AgVF6 (P42/mcm), neutral V vacancy, 32-atom cell | r2SCAN | computed largest spacing between adjacent energy levels near the Fermi level: 0.269 eV | computed energy separation between the highest filled and lowest empty states: 0.000 eV
plumboselite (Pb3SeO5) (No. 36), In-for-Se substitution, 1 in 4 | HSE06 | computed largest spacing between adjacent energy levels near the Fermi level: 1.480 eV | computed energy separation between the highest filled and lowest empty states: 1.276 eV | net μ_spin per cell: 1 μ_B | maximum local spin moment: 0.322 μ_B
RbCaCl3 (No. 161), neutral Rb-on-Ca antisite defect, 40-atom cell | HSE06 | computed largest spacing between adjacent energy levels near the Fermi level: 6.255 eV | computed energy separation between the highest filled and lowest empty states: 0.103 eV | net μ_spin per cell: 1 μ_B | maximum local spin moment: 0.119 μ_B
Mg2Cd2Se3Te (No. 8), Hg-for-Cd substitution (next to 4 Se), 1 in 8 | DD-RSH-CAM | computed largest spacing between adjacent energy levels near the Fermi level: 2.294 eV | computed energy separation between the highest filled and lowest empty states: 2.294 eV
SrCa5Te6 (No. 12), Bi-for-Te substitution (site 1 of 2), 1 in 18 | HSE06 (remark: doubtful: a missing or small moment may come from starting with too little spin, or none) | computed largest spacing between adjacent energy levels near the Fermi level: 1.835 eV | computed energy separation between the highest filled and lowest empty states: 0.000 eV
La2YLuO6 (No. 146), neutral O vacancy (site 1 of 2), 30-atom cell | HSE06 | computed largest spacing between adjacent energy levels near the Fermi level: 3.275 eV | computed energy separation between the highest filled and lowest empty states: 1.590 eV
TiGe3O8 (Pmmm) | LDA | computed largest spacing between adjacent energy levels near the Fermi level: 1.110 eV | computed energy separation between the highest filled and lowest empty states: 1.110 eV
InAl3As3Sb (No. 1), neutral Al vacancy (next to 3 As and 1 Sb), 32-atom cell | PBEsol | computed largest spacing between adjacent energy levels near the Fermi level: 0.558 eV | computed energy separation between the highest filled and lowest empty states: 0.000 eV
BaPbF6 (R-3m), neutral F vacancy, 24-atom cell | PBEsol+D3(BJ) | computed largest spacing between adjacent energy levels near the Fermi level: 2.661 eV | computed energy separation between the highest filled and lowest empty states: 0.258 eV
Cs2ZrCl4Br2 (C2/m), neutral Br vacancy, 36-atom cell | DD-r²SCANH | computed largest spacing between adjacent energy levels near the Fermi level: 3.642 eV | computed energy separation between the highest filled and lowest empty states: 2.378 eV | net μ_spin per cell: 1 μ_B | maximum local spin moment: 0.614 μ_B
Ta2O5 (Cmmm), H substituting for O (site 3 of 3), 10% H | HSEsol | computed largest spacing between adjacent energy levels near the Fermi level: 3.407 eV | computed energy separation between the highest filled and lowest empty states: 0.065 eV | net μ_spin per cell: 1 μ_B | maximum local spin moment: 0.175 μ_B; vs measured: undoped Ta2O5 (phase not stated): band gap = 4.2 eV (300 K)
alpha-V2O5, Mg-for-vanadium substitution, 12.5% Mg | r²SCAN+D3(BJ) (remark: doubtful: this method may have relaxed the cell to another structure than the given one) | computed largest spacing between adjacent energy levels near the Fermi level: 1.405 eV | computed energy separation between the highest filled and lowest empty states: 1.405 eV; vs measured: undoped V2O5 (orthorhombic layered (Pmmn)): optical gap = 2.38 eV (optical reflectance)
Ba6ZrS8 (No. 225), P-for-S substitution (5-fold site), 1 in 16 | SCAN0 | computed largest spacing between adjacent energy levels near the Fermi level: 2.178 eV | computed energy separation between the highest filled and lowest empty states: 0.000 eV | net μ_spin per cell: 1 μ_B | maximum local spin moment: 0.352 μ_B
Ca2Al2O5 (Ima2), Pt substituting for Ca, 1 in 8 | GW (G0W0@HSE06) | computed largest spacing between adjacent energy levels near the Fermi level: 5.010 eV | computed energy separation between the highest filled and lowest empty states: 5.010 eV
ZnSiO3 (No. 72), Sn-for-Si substitution, 12.5% Sn | HSE06 | computed largest spacing between adjacent energy levels near the Fermi level: 4.771 eV | computed energy separation between the highest filled and lowest empty states: 4.771 eV
HP2-SiS2 (P21/c), Bi substituting for Si (site 1 of 3), 1 in 12 | r2SCAN | computed largest spacing between adjacent energy levels near the Fermi level: 1.959 eV | computed energy separation between the highest filled and lowest empty states: 0.000 eV